DFT results

- ZrO2 (P42/nmc), at 6 GPa: GW (G0W0 from LDA) theoretical energy band gap 5.76 eV; vs observed: ZrO2 (tetragonal, P42/nmc) at ambient pressure: band gap = 5.8 eV
- CaCd₂P₂ (No. 164), -1.6% uniaxial deformation along [112̄0]: HSE06@PBE theoretical energy band gap 1.65 eV; vs observed: unstrained CaCd2P2 (P-3m1): band gap = 1.58 eV (powder, photoluminescence)
- ordered Hg₀.₅Zn₀.₅Se (No. 160): HSE06 theoretical energy band gap 0.81 eV
- TaSbO₅ (No. 10): HSE06@PBE theoretical energy band gap 2.20 eV
- TiTaAl₄ (No. 38): vdW-DF-C09 theoretical energy band gap 0.00 eV
- Hf₃SiO₈ (No. 10): PBE theoretical energy band gap 3.01 eV
- ZrSiC₂ (No. 186), -3% biaxial (0001) strain at constant perpendicular cell length: GW (G0W0 from PBE) theoretical energy band gap 0.99 eV
- RbCu₄S₃ (No. 123), under +3.6% shear between [110] and [001]: TPSS theoretical energy band gap 0.00 eV
- ordered WSe₁.₅Te₀.₅, sheet, uniaxial strain of +3% in the sheet plane, transverse to the shortest primitive vector: r2SCAN theoretical energy band gap 1.49 eV
- HfPt₂SeTe₅ (No. 156): r2SCAN theoretical energy band gap 0.00 eV
- CdZn₂O₃ (No. 156), +2% biaxial (0001) strain at constant perpendicular cell length: PBE (remark: doubtful: the gap is so narrow that the bands may be crossed or inverted) theoretical energy band gap 0.08 eV
- Si₄GeC₃ (No. 8), +0.75% uniaxial deformation along [010]: PBE theoretical energy band gap 0.00 eV
- CoV₂RuO₆ (No. 146), (0001) biaxial strain, ε = -1%: rSCAN (remark: doubtful) theoretical energy band gap 0.00 eV
- CdCoTe₂ (No. 160): optB88-vdW (remark: not the ground state) theoretical energy band gap 0.00 eV
- InGaAlP₃ (No. 44): HSE06@PBE theoretical energy band gap 2.10 eV
- SrGeO₃ (No. 155), 20 GPa: PBEsol theoretical energy band gap 1.90 eV; vs observed: SrGeO3 (cubic perovskite, Pm-3m) at ambient pressure: band gap = 2.7 eV
- TiMo₂PtS₈ (No. 156), (0001) biaxial strain, ε = +1%: PBE+D3(BJ) theoretical energy band gap 0.00 eV
- Hf₃SnO₈ (No. 121): r2SCAN theoretical energy band gap 4.15 eV
- TiSi6C7 (R3m): PBEsol theoretical energy band gap 0.86 eV
- In₂GaAlN₄ (No. 39): HSE06@PBE theoretical energy band gap 1.82 eV
- ordered Sn₀.₅Si₀.₅O₂ (No. 5), -1% uniaxial deformation along [100]: HSE06@PBE theoretical energy band gap 4.65 eV
- CuZn₂GaSe₄ (No. 160), (0001) biaxial strain, ε = -1%: r2SCAN theoretical energy band gap 0.00 eV
- ScIn₂GaN₄ (No. 156), (0001) biaxial strain, ε = +2.4%: HSE06 theoretical energy band gap 1.73 eV
- W₃MoS₇Se (No. 156): GFN1-xTB (tight binding) theoretical energy band gap 1.07 eV
- TaRuCo2 (P4/mmm), +3.6% shear strain between [110] and [001]: r2SCAN theoretical energy band gap 0.00 eV
- willemite-II Si₃N₄: PBE theoretical energy band gap 4.03 eV; vs observed: Si3N4 (amorphous): band gap = 5.0 eV (approximate value)
- Sc2InAlO6 (P-6m2), on the lattice of Sc2GaAlO6: HSE06 theoretical energy band gap 4.57 eV
- ordered Ge₀.₂₅Si₀.₇₅O₂ (No. 65): PBE theoretical energy band gap 3.71 eV
- Ta3NbN4 (C2/m): PBE theoretical energy band gap 0.00 eV
- CdZnF4 (Cmmm): PBE theoretical energy band gap 3.08 eV
- Pb2TiRuO6 (I4/m): PBEsol theoretical energy band gap 0.00 eV
- WMoSeTe₃ (No. 156), (0001) biaxial strain, ε = -0.75%: HSE06@PBE theoretical energy band gap 1.08 eV